Simulation summary

According to r2SCAN, V₂ReH (I-4m2, no. 119) has a ΔE_f of -0.27 eV atom⁻¹.
According to HSE06+D3, CaGe2As2 (R-3m) has a ΔE_f of -0.49 eV atom⁻¹.
According to r2SCAN+rVV10, CsRbTlAsTe3 (P213) has a ΔE_f of -0.69 eV atom⁻¹.
According to r2SCAN, BeB₁₁C₃ (Cm, no. 8) has a ΔE_f of -0.09 eV atom⁻¹.
Experimentally, ZnGeAs2 (I-42d) has a formation enthalpy of -73.2 kJ/mol. According to r2SCAN+rVV10, ZnGeAs₂ (P-4m2, no. 115) has a ΔE_f of -0.19 eV atom⁻¹.
According to r2SCAN, CaSiTeO₆ (P-31c, no. 163) has a ΔE_f of -2.31 eV atom⁻¹.
According to r2SCAN, In6Ga (Pbcm) has a ΔE_f of 0.03 eV atom⁻¹.
At the HSE06 level, Y₂CS (C2/m, no. 12) shows a ΔE_f of -1.20 eV atom⁻¹.
According to PBE0, LaScO₃ (R3c, no. 161) has a ΔE_f of -3.68 eV atom⁻¹.
In experiments on V5Ge3 (tetragonal, I4/mcm), the formation enthalpy is -331.8 kJ/mol (298 K). At the r2SCAN level, V₅Ge₃ (P6₃/mcm, no. 193) shows a ΔE_f of -0.38 eV atom⁻¹.
At the PBE0 level, NaAlSi6O(CN2)4N6 (P21) shows a ΔE_f of -0.83 eV atom⁻¹.
According to HSE06, La₃Au₃BiSb₃ (R3c, no. 161) has a ΔE_f of -1.06 eV atom⁻¹.
According to PBEsol, InBi (P-6m2, no. 187) has a ΔE_f of 0.09 eV atom⁻¹.
At the r2SCAN level, Sr₂AuSi₃ (P6/mmm, no. 191) shows a ΔE_f of -0.68 eV atom⁻¹.
According to r2SCAN, CsTlBa₂V₂O₈ (P2₁, no. 4) has a ΔE_f of -2.73 eV atom⁻¹.
According to r2SCAN+U+rVV10, CuMg4O5 (C2/m) has a ΔE_f of -2.56 eV atom⁻¹.
According to r2SCAN+rVV10, KB₄N₄ (P-6m2, no. 187) has a ΔE_f of -1.20 eV atom⁻¹.
When Hg2WO4 (phase not stated) is measured, the formation enthalpy is -958 kJ/mol (298 K). According to r2SCAN+U, Hg₂WO₄ (C2/c, no. 15) has a ΔE_f of -1.45 eV atom⁻¹.
At the r2SCAN level, HfZrO4 (Pmma) shows a ΔE_f of -3.73 eV atom⁻¹.
According to r2SCAN, BePdSe₂ (P4₂/mmc, no. 131) has a ΔE_f of -0.63 eV atom⁻¹.
According to vdW-DF-cx, SrPoSe₃ (Pnma, no. 62) has a ΔE_f of -0.83 eV atom⁻¹.
Experiment gives MoOF4 (P21/c) a formation enthalpy of -1380 kJ/mol. At the r2SCAN level, MoOF₄ (I4, no. 79) shows a ΔE_f of -2.62 eV atom⁻¹.
According to r2SCANh, NaMg6GaO8 (Fm-3m) has a ΔE_f of -2.74 eV atom⁻¹.
At the r2SCAN level, Sc₆Ti₂O₁₃ (Amm2, no. 38) shows a ΔE_f of -3.71 eV atom⁻¹.
Measurements on GaSb (F-43m) find a formation enthalpy of -41.9 kJ/mol. According to r2SCAN+rVV10, wurtzite GaSb (P63mc) has a ΔE_f of -0.19 eV atom⁻¹.
At the r2SCAN level, Sc₂Tc₃Al (P6₃/mmc, no. 194) shows a ΔE_f of -0.45 eV atom⁻¹.
According to r2SCAN, Co4RuBe20Al4Si (R3m) has a ΔE_f of -0.34 eV atom⁻¹.
According to r2SCAN, Na2TaNbO4 (P-3m1) has a ΔE_f of -2.45 eV atom⁻¹.
At the r2SCAN+rVV10 level, MoSeS (P-3m1) shows a ΔE_f of -0.86 eV atom⁻¹.
At the r2SCAN level, Sr4AgHgSnSb (P4/mmm) shows a ΔE_f of -0.77 eV atom⁻¹.
At the r2SCAN+U level, PbHfV₂O₈ (P2₁/c, no. 14) shows a ΔE_f of -2.58 eV atom⁻¹.
According to r2SCAN, Pd₂TiO₆ (C2/m, no. 12) has a ΔE_f of -1.39 eV atom⁻¹.